Calculated properties

Crystal & Symmetry & Case & experiment & Method & Remark & Magnetic moment [Bohr magnetons per atom] \\
\hline
tetragonal CoNi4Sn3Y2 & P-4m2 & - & - & optB88-vdW & doubtful & 0.18 \\
monoclinic CoPt3 & C2/m & ++−− spin pattern & Co0.25Pt0.75 (Pm-3m): saturation moment per atom = 0.61 μB & GGA-PBEsol & - & 0.00 \\
monoclinic Ni2Pd3 & C2/c & AFM stacking of FM (001) layers & - & GGA-PBEsol & - & 0.00 \\
triclinic CoH4K2O10Te2 & P-1 & - & - & GGA-PBEsol & doubtful & 0.05 \\